Computed values

HSE06 hybrid DFT gives perovskite Ti3AlN a theoretical band-gap energy of 0.0 eV.

Experimentally, Si (Fd-3m) has a shear modulus of 67 GPa (polycrystal, 298 K), a Young's modulus of 165 GPa (bulk), a C11 of 165.7 GPa (diamond cubic, single crystal, 300 K, picosecond acoustics phonon imaging), a C12 of 63.93 GPa (diamond, 293 K) and a C44 of 79 GPa (A4 (diamond), single crystal). SCAN gives Si-I an arithmetic mean of the Voigt and Reuss shear moduli of 69.12 GPa, an isotropic Young's modulus in the Voigt–Reuss–Hill (VRH) scheme of 167.6 GPa, a C11 of 167.2 GPa, a C12 of 62.14 GPa and a C44 of 83.06 GPa.

DFT (PBEsol) gives CdMg2CuO4 in Pm a theoretical density of 4.710 g/cm3, an average nearest-neighbor distance ⟨dNN⟩ of 1.984 angstrom, a length of lattice vector a of 5.155 angstrom, a b lattice parameter of 3.339 angstrom, a cell parameter along the c axis of 5.911 angstrom and a conventional unit-cell parameter β of 91.05 deg.

PW91 predicts that monoclinic ordered Hf0.25Ti0.75O2 in No. 8 (remark: doubtful) has a hole conductivity effective mass (directional harmonic mean) of 4.553 m0.